Simulation summary

When FeBa2Te3 [P-6, no. 174] is calculated with GGA-PBEsol, the cell volume per atom is 47.6 Å³/atom.
When a 2D slab of phosphorus triiodide is calculated with HSE, the VBM depth below vacuum is 6.54 eV.
When PtIr [C2/m, no. 12] is calculated with DFT-LDA, the density of electronic states g(E) within roughly 0.2 eV on either side of the Fermi level is 1.298 states/eV per atom and the avg. Fermi velocity v_F is 3.849 10⁵ m/s.
We ran GGA-PBEsol on orthorhombic tridymite (SiO2) [C2221] and found that its bulk modulus is 18 GPa. Measurements on SiO2 (rutile type, P42/mnm) find a bulk modulus of 306 GPa (single crystal, Brillouin scattering).
We ran r²SCAN on WTi [P21/m, no. 11] (remark: without LO-TO splitting) and found that its highest phonon wavenumber at q = 0 (without LO–TO splitting) is 266 1/cm.
We ran DFT-LDA on MoWCr2N4 [P3m1, no. 156] (under biaxial strain of +2.4% in the (0001) plane) and found that its cell volume per atom is 9.1 Å³/atom.
We ran r²SCAN on a 2D slab of Zr3Hf2S10 (-1.2% equibiaxial in-plane strain) and found that its E_strained − E_unstrained is 3.364 meV atom⁻¹ and its average in-plane stress (tensile positive) is -1.218 N/m.
When Hg2Ca3 [P4/mbm, no. 127] is calculated with GGA-PBE, the ΔH_f is -0.48 eV per atom. When it is measured, the formation enthalpy is -239 kJ/mol, or -0.496 eV/atom (298 K, Knudsen effusion mass spectrometry).
We ran GGA-PBE on WRb2I6 [Fm-3m, no. 225] and found that its bulk modulus is 9 GPa.
We ran HSEsol on BaCaTa2O6 [P4/mmm] (at 10 GPa) and found that its calculated band gap is 0.00 eV.
We ran GGA-PBEsol on WSnO5 [I4mm, no. 107] (remark: doubtful) and found that its directional harmonic mean hole mass ⟨1/m_h*⟩⁻¹ is 1.545 m0.
When HgMnRbCsF6 [I-4m2, no. 119] is calculated with r²SCAN, the net spin moment is 0.30 μB/atom.
When AlCuCoPt [Pmmm, no. 47] (under 9 GPa) is calculated with GGA-PBE, the net spin moment is 0.23 μB/atom.
We ran RPBE on CuCo7Nb4 [P2/m, no. 10] and found that its density of electronic states g(E) within roughly 0.4 eV on either side of the Fermi level is 1.512 states/eV per atom.
When FeNi [R-3m, no. 166] (under biaxial strain of +1.5% in the (0001) plane) is calculated with EAM (force field), the E_strained − E_unstrained is 5.269 meV atom⁻¹ and the average in-plane normal stress (+ tensile, − compressive) is 4.943 GPa.
When Sn6CuPd5 [P-3m1, no. 164] is calculated with PET-OMat-S (machine-learned potential), the stiffness matrix element C44 is 49.10 GPa, the ν_VRH is 0.395, the isotropic aggregate V_P is 3.671 km s⁻¹, the transverse elastic wave velocity in the polycrystal is 1.531 km s⁻¹ and the Debye temperature Θ_D from the average sound velocity is 188.4 K.
When Zn2Sn2P3As [C2] (+2% biaxial strain in the (010) plane) is calculated with GGA-PBE (remark: doubtful: the gap is so narrow that the bands may be inverted), the directional harmonic mean hole mass ⟨1/m_h*⟩⁻¹ is 0.117 m0.
When NbY3O7 [Cmmm, no. 65] (under 20 GPa) is calculated with PW91, the cell volume per atom is 12.3 Å³/atom.
When C3Si5 [Amm2] is calculated with GGA-PBEsol, the ΔH_f is 0.46 eV per atom.
When cubic perovskite barium stannate (under biaxial strain of +1.2% in the (110) plane) is calculated with rigid-ion Morse (force field) (remark: without LO-TO splitting), the highest phonon wavenumber at q = 0 (without LO–TO splitting) is 662 1/cm. When BaSnO3 (cubic perovskite, Pm-3m) is measured, the highest zone-centre phonon is 723 cm⁻¹ (single crystal, LO3 mode, flux-grown, far-IR spectroscopy).
When Sn2ZrGeSi2N8 [Pm, no. 6] (uniaxial strain ∥ [001]: -1.5%) is calculated with GGA-PBE, the unit-cell parameter a is 8.345 Å, the lattice constant b is 3.211 Å, the c lattice constant is 8.338 Å, the density is 4.807 g/cc, the average nearest-neighbor distance is 1.854 Å and the shortest Ge nearest-neighbour distance is 1.836 Å.
We ran GGA-PBE on α-iron and found that its density of electronic states g(E) within roughly 0.2 eV on either side of the Fermi level is 0.961 states/eV per atom, its avg. Fermi velocity v_F is 3.953 10⁵ m/s, its spin polarisation in the vicinity of the Fermi level is 47.43 % and its largest on-site spin moment is 2.231 Bohr magnetons. When it is measured, the ordered moment is 2.18 μB (for Fe, net of 3d and 4s parts, neutron diffraction).
When silicon carbide [Pmma, no. 51] is calculated with LAK, the density of electronic states g(E) within roughly 0.2 eV on either side of the Fermi level is 0.179 states/eV per atom.
When anti-CdCl2-type cesium oxide [R-3m, no. 166] (+2.4% biaxial strain parallel to (0001), zero out-of-plane strain) is calculated with r2SCAN+D3(BJ) (remark: without LO-TO splitting), the highest phonon wavenumber at q = 0 (without LO–TO splitting) is 266 1/cm.
We ran DFT-LDA on Al2AsP [P-4m2, no. 115] (uniaxial strain ∥ [001]: +1.5%) and found that its calculated min. direct gap is 1.349 eV.
We ran SevenNet-l3i5 (machine-learned potential) on HfCsBr3 [P63/mmc, no. 194] and found that its cell volume per atom is 35.7 Å³/atom.
We ran GGA-PBE on RuCo2PdGe2 [P-6m2, no. 187] (under 5 GPa) and found that its cell volume per atom is 13.1 Å³/atom.
We ran GGA-PBE on NbTiC2 [R-3m, no. 166] and found that its cell volume per atom is 10.7 Å³/atom.
When GeSiO4 [P21, no. 4] (under 12 GPa) is calculated with GGA-PBEsol, the electron effective mass is 0.45 m0.
When MnSr2TeO6 [I4/m, no. 87] is calculated with r²SCAN (remark: not the ground state; doubtful), the directional harmonic mean hole mass ⟨1/m_h*⟩⁻¹ is 0.940 m0.
When Sn2CuAgNi4 [R-3m, no. 166] is calculated with r²SCAN (remark: doubtful: it includes the strain energy of another functional's geometry), the ΔH_f is -0.06 eV per atom.
When 1T-tungsten disulfide is calculated with DFT-LDA (remark: doubtful: it includes the strain energy of another functional's geometry), the structural energy difference relative to the R-3m form is 10.20 meV atom⁻¹.